Computed values

Calculations on Ir₆ZrBaSi₄ in P6/mmm, No. 191 with GGA-PBEsol yield a formation energy of -0.66 eV/atom.
With PET-OMat-S (machine-learned potential), we obtain for V₂Hf₂GeSi in P4mm, No. 99 a formation energy of -0.67 eV/atom.
With PBE+SOC, we obtain for K2HgSnCl6 in P4/mmm (remark: doubtful: it includes the strain energy of another functional's geometry) a formation energy of -1.39 eV/atom.
With PBE+U, we obtain for ZnMn₂Ge₂O₇ in P4̄2₁m, No. 113 a formation energy of -1.93 eV/atom.
Calculations on 3R-gallium selenide with PET-MAD-S 1.6 (machine-learned potential) (remark: doubtful: it includes the strain energy of another functional's geometry) yield a formation energy of -0.69 eV/atom. In the lab, GaSe (P-6m2) shows a formation enthalpy of -159 kJ/mol (298 K).
With GGA-PBE, we obtain for ZrSi₄Ge₅ in I4̄m2, No. 119 a formation energy of 0.15 eV/atom.
Calculations on rhombohedral antimony selenide in R3̄m, No. 166 with PBE+D3(BJ) yield a formation energy of -0.27 eV/atom. In experiments on Sb2Se3 (Pnma), the formation enthalpy is -127.9 kJ/mol (powder, 298.15 K, direct-synthesis block calorimetry).
With LDA, we obtain for Ga₃InS₄ in P3m1, No. 156 a formation energy of -0.72 eV/atom.
Calculations on AlIn₃Sc₂N₆ in Pmm2, No. 25 with PET-MAD-S 1.6 (machine-learned potential) yield a formation energy of -0.87 eV/atom.
With optB88-vdW, we obtain for ScYCaTe₂Se₂ in P2/m, No. 10 a formation energy of -1.73 eV/atom.
Calculations on GaScN₂ in P4/mmm, No. 123 with SevenNet-l3i5 (machine-learned potential) yield a formation energy of -0.96 eV/atom.
With rev-vdW-DF2, we obtain for Ga₂Pb₂S₅ in P3̄m1, No. 164 a formation energy of -0.56 eV/atom.
With GGA-PBE, we obtain for Pt₈GeSi₇ in Pm, No. 6 a formation energy of -0.64 eV/atom.
Calculations on ZrSiC2 in P3m1 with LDA yield a formation energy of -0.02 eV/atom.
Calculations on cubic double perovskite InAgCs₂I₆ with GGA-PBEsol yield a formation energy of -1.05 eV/atom.
With GGA-PBE, we obtain for PtFe₇ in Im3̄m, No. 229 (remark: doubtful: it includes the strain energy of another functional's geometry) a formation energy of 0.05 eV/atom.
Calculations on WVSe₄ in Cmmm, No. 65 with GGA-PBE (remark: doubtful: it includes the strain energy of another functional's geometry) yield a formation energy of -0.29 eV/atom.
Calculations on eta-AuSn4 in Ccce with r²SCAN yield a formation energy of 0.01 eV/atom. Measurements on AuSn4 (η, Aea2) find a formation enthalpy of -38.7 kJ/mol (273 K).
Calculations on hafnium silicate in C2, No. 5 with GGA-PBE yield a formation energy of -3.02 eV/atom. Experiment gives HfSiO4 (hafnon (zircon structure), I41/amd) a formation enthalpy of -2050.6 kJ/mol (298 K, drop solution calorimetry).
With MACE-MPA-0 (machine-learned potential), we obtain for Bi₂ScYO₆ in R3, No. 146 a formation energy of -2.47 eV/atom.
Calculations on AlGaIn₂O₆ in P6̄m2, No. 187 with RPBE yield a formation energy of -1.78 eV/atom.
With r²SCAN, we obtain for CuBiTe2 in R-3m a formation energy of -0.06 eV/atom. Experimentally, CuBiTe2 (phase not stated) has a formation enthalpy of -61.3 kJ/mol (298 K, EMF).
Calculations on AlCuRu in I4mm, No. 107 with PET-OMAD-S (machine-learned potential) yield a formation energy of -0.18 eV/atom.
Calculations on tantalum tetrachloride in P4/mcc, No. 124 with GGA-PBE (remark: doubtful: it includes the strain energy of another functional's geometry) yield a formation energy of -1.28 eV/atom. When TaCl4 (phase not stated) is measured, the formation enthalpy is -702 kJ/mol, or -1.46 eV/atom.
Calculations on Sn₃HfS₈ in R3̄m, No. 166 with PET-OMat-S (machine-learned potential) yield a formation energy of -0.64 eV/atom.
With PET-OMat-S (machine-learned potential), we obtain for Pb₄C₃Ge in R3m, No. 160 (remark: doubtful: it includes the strain energy of another functional's geometry) a formation energy of 1.22 eV/atom.
Calculations on CuNiCo in I4mm, No. 107 with LAK (remark: doubtful: it includes the strain energy of another functional's geometry) yield a formation energy of 0.08 eV/atom.
With WC, we obtain for manganese telluride in Cmcm, No. 63 (remark: doubtful: it includes the strain energy of another functional's geometry) a formation energy of -0.01 eV/atom. Measurements on MnTe (hexagonal, P63/mmc) find a formation enthalpy of -109.2 kJ/mol, or -0.5659 eV/atom (298 K).
Calculations on Eu6Pd6P17 in I-43m with PBE+U yield a formation energy of -0.74 eV/atom.
With GGA-PBE, we obtain for GeBi₂Te₄ in I4̄m2, No. 119 a formation energy of -0.06 eV/atom. In the lab, GeBi2Te4 (R-3m) shows a formation enthalpy of -149.8 kJ/mol (powder, 298 K, EMF of concentration cells).
With vdW-DF2, we obtain for MgBa₂B₆O₁₂ in R3̄, No. 148 (remark: doubtful: it includes the strain energy of another functional's geometry) a formation energy of -3.04 eV/atom.
With GGA-PBEsol, we obtain for VHf₃O₈ in P4̄m2, No. 115 a formation energy of -3.13 eV/atom.